DFT results

When AlCoMnV [F-43m] (constrained to the NbMnCoAl lattice) is calculated with SevenNet-0 (machine-learned potential), the lowest optical phonon at the zone centre (negative if imaginary) is 100.5 cm⁻¹.

In the lab, ZrPbO3 (Pbam) shows a volume of 14.27 Å³/atom (100 K, diffraction). We ran DFT-PBEsol on cubic ZrPbO3 [Pm-3m] and found that its volume is 14.2 Å³ per atom.